DFT (PBEsol) run on Li2FCl (P4/mmm) finished: crystal density = 2.241 g/cm3, ⟨dNN⟩ = 2.297 Å, unit-cell parameter a = 3.320 Å, lattice parameter c = 4.593 Å, average of the 6 shortest interatomic distances from the Li site = 2.330 Å
PET-OMAD-S (machine-learned potential) run on In2YAlN4 (P3m1), (0001) in-plane biaxial strain of +1.5% finished: strain energy per atom = 4.250 meV per atom, average in-plane stress (tensile positive) = 3.007 GPa
PET-OMat-S (machine-learned potential) run on SrCdPCl (Pmm2) finished: compression modulus = 33 GPa
GFN1-xTB (tight binding) run on WMo3S8 (P-6m2), -2% biaxial strain in the (0001) plane (remark: doubtful: it relaxed to a cell whose proportions differ from the given one's by over 8%) finished: electron effective mass = 1.21 mₑ
DFT (PBE) run on TaNbAsP (Imm2), (010) in-plane biaxial strain of -3% finished: density of states within about 0.2 eV of the Fermi energy = 0.147 states/eV per atom
DFT-LDA run on Sb (Im-3m) (remark: doubtful: it includes the strain energy of another functional's geometry) finished: relative total energy (Pm-3m phase taken as zero) = 156.9 meV per atom
PET-OMAD-S (machine-learned potential) run on In4Al2P3Sb2As (Cm) finished: Debye characteristic temperature from elastic data = 258.7 K
DFT (PBE) run on Pd3Bi2S2 (C2/m) finished: density of states within about 0.4 eV of the Fermi energy = 0.339 states/eV per atom
DFT (PBEsol) run on Ge6SSe3Te2 (Pm) finished: crystal density = 5.816 g/cm3, ⟨dNN⟩ = 2.684 Å, unit-cell parameter a = 6.901 Å, b-axis length = 3.978 Å, lattice parameter c = 9.984 Å, β (conventional cell) = 90.19 deg
PET-OMAD-S (machine-learned potential) run on Zn4S2SeTe (R3m) (remark: without LO-TO splitting) finished: highest Γ-point phonon frequency = 331 cm^-1
DFT (PBE) run on K4Na4SiGe3As8 (C2), (001) in-plane biaxial strain of -2.4% finished: unit-cell parameter a = 9.202 Å, b-axis length = 12.62 Å, lattice parameter c = 9.741 Å, crystal density = 3.214 g/cm3, ⟨dNN⟩ = 2.737 Å, distance from arsenic to the closest atom in its first coordination shell = 2.398 Å
DFT (r2SCAN) run on ordered Pd2Ge0.75Si0.25 (P-6m2) finished: unit-cell parameter a = 4.238 Å, lattice parameter c = 11.44 Å, crystal density = 10.24 g/cm3, ⟨dNN⟩ = 2.554 Å
DFT (r2SCAN) run on Cr3Ge (Pm-3m), (111) in-plane biaxial strain of -1.5% (remark: doubtful: the average over energy may be far from the value at the Fermi level itself, and can even change the other way) finished: density of states within about 0.2 eV of the Fermi energy = 1.124 states/eV per atom
PET-OMAD-S+D3(BJ) (machine-learned potential) run on beta-ZnP2O6, ε_biax = +2% in the (001) plane, all other strains zero finished: strain energy per atom = 2.924 meV per atom, average in-plane stress (tensile positive) = 1.786 GPa
DFT (PBEsol) run on NaLaHf2O6 (P4/mmm) finished: c33 = 374.2 GPa, c44 = 63.17 GPa, ν_VRH = 0.290, aggregate compressional wave velocity VP = 6.257 km/s, aggregate shear-wave velocity VS = 3.403 km/s, Debye characteristic temperature from elastic data = 475.7 K
DFT-LDA run on InB2As3 (P-3m1) finished: density of states within about 0.4 eV of the Fermi energy = 0.353 states/eV per atom
HSE06@PBE run on PbZrO3 (P4mm) finished: calculated band gap = 3.18 eV
TPSS run on CsAu3O2 (P-3m1) (remark: doubtful) finished: electron effective mass = 1.59 mₑ
DFT (PBE) run on Ru4Ir (P-3m1), uniaxial strain ε = -1% along [0001] finished: volume = 13.8 Å3/atom
DFT (PBEsol) run on GeSnS2Se2, two-dimensional (2D) nanosheet, strained +2.4% along both in-plane axes finished: ionization potential (IP) = 6.02 eV
PBE0 run on tetragonal PbTiO3 (P4mm), at 16 GPa finished: calculated band gap = 3.32 eV
DFT (PBEsol) run on HfSnPt2S8 (C2/m), at the lattice parameters of TiSnPt2S8 finished: electron effective mass = 0.35 mₑ
DFT-LDA run on PbSe, sheet, -2% biaxial strain in its plane (remark: without LO-TO splitting) finished: highest Γ-point phonon frequency = 167 cm^-1
DFT (r2SCAN) run on tetragonal CsAuI3 finished: volume = 42.8 Å3/atom [observed: volume = 41.49 Å³/atom (297 K, diffraction)]
DFT (PBEsol) run on BaSrTi2O6 (I4mm), uniaxial strain ε = +3% along [100] finished: lattice parameter c = 7.839 Å, crystal density = 5.576 g/cm3, ⟨dNN⟩ = 2.103 Å, distance from oxygen to the closest atom in its first coordination shell = 1.887 Å, maximum first-shell O–neighbour separation r_max = 2.032 Å, average lateral strain = -0.819 %
DFT (PBEsol) run on Ba2YNbO6 (Fm-3m), -4.5% uniaxial strain along [111], other dimensions held finished: hole effective mass (harmonic mean over directions) = 1.334 mₑ, uniaxial stress (tension positive) = -12.16 GPa
SCAN run on HfGeO4 (P-4m2) finished: volume = 10.4 Å3/atom [observed: HfGeO4 (I41/a): volume = 10.34 Å³/atom (diffraction)]
DFT (PBE) run on CsGaS2-mC16 (C2/c), +2.4% biaxial strain in the (001) plane, other dimensions held finished: strain energy per atom = 1.917 meV per atom, average in-plane stress (tensile positive) = 0.532 GPa
rev-vdW-DF2 run on AlB2N3 (Cm) finished: distance from aluminum to the closest atom in its first coordination shell = 1.771 Å, maximum first-shell Al–neighbour separation r_max = 1.995 Å
SevenNet-l3i5+D3(BJ) (machine-learned potential) run on Na2La2Si3O10 (I4/mmm) finished: lowest zone-center optical phonon frequency (negative if imaginary) = 76.22 cm^-1
DFT (PBE) run on Ni2PAsS2 (P2_1), (001) in-plane biaxial strain of +1% finished: density of states within about 0.4 eV of the Fermi energy = 0.512 states/eV per atom, strain energy per atom = 2.027 meV per atom, average in-plane stress (tensile positive) = 2.197 GPa
DFT (PBEsol) run on Sc3YIn2Ga3N9 (P31m) finished: formation enthalpy = -0.89 eV/atom